Task: estimate the HSE06 result for the (001) surface of Mg3Rh2Zn4 in C2/m (7.7 Å film).
Answer: calculated band gap 0.00 eV

Task: estimate the GGA-PBEsol result for a neutral sulfur vacancy (site 7 of 8) in a sheet of SnTiNb2S8 (supercell size: 36 atoms) (remark: doubtful).
Answer: work function 5.34 eV

Task: estimate the LDA result for selenium incorporated on the chlorine sublattice in La5Sn3Cl in P63/mcm, no. 193 (site fraction 1/4).
Answer: density of states within about 0.4 eV of the Fermi level 0.773 states/eV per atom

Q: What does r²SCAN give for MgAuBiTe3 in P21/m?
A: The calculated band gap is 0.00 eV.

Task: estimate the PET-MAD-S 1.6 (machine-learned potential) result for zirconium incorporated on the tungsten sublattice (15-fold site) in W5Si3 in C2/c, no. 15 (site fraction 1/20).
Answer: substitution energy -1.09 eV

Q: What does GGA-PBEsol give for LaRhPtAl2 in P4/nmm, no. 129?
A: The energy of formation is -1.02 eV per atom.

Task: estimate the HSE06 result for FeRhCoGa in F-43m, no. 216.
Answer: density of states within about 0.2 eV of the Fermi level 0.162 states/eV per atom, spin polarisation near the Fermi level 92.52 % and largest spin moment on one atom 3.411 μB

Q: What does TM give for the (100) surface of CaRu2C2 in I4/mmm (7.5 Å film)?
A: The density of states within about 0.2 eV of the Fermi level is 0.333 states/eV per atom.

Task: estimate the HSE06 result for the (001) surface of BaCuBSe3 in C2/m (21.2 Å film).
Answer: ionization potential 4.88 eV

Q: What does r²SCAN give for Na2CdSiSe2S2 in C2?
A: The hole mass (harmonic mean over directions) is 0.872 m_e and the energy of mixing from Na2CdSiSe4 and Na2CdSiS4 in the I-42m structure is 0.256 meV/atom.

Q: What does r2SCAN+SOC give for Lu2O3 in R-3c, no. 167?
A: The volume is 13.6 Å³ per atom.
When Lu2O3 (I213) is measured, the volume is 14.02 Å³/atom (diffraction).

Q: What does HSE06 give for a neutral sodium antisite on the potassium site (20-fold site) in K3NaP2O6F2 in P-3m1, no. 164 (supercell size: 28 atoms)?
A: The calculated widest gap near the Fermi level is 6.381 eV and the calculated gap between filled and empty levels is 6.381 eV.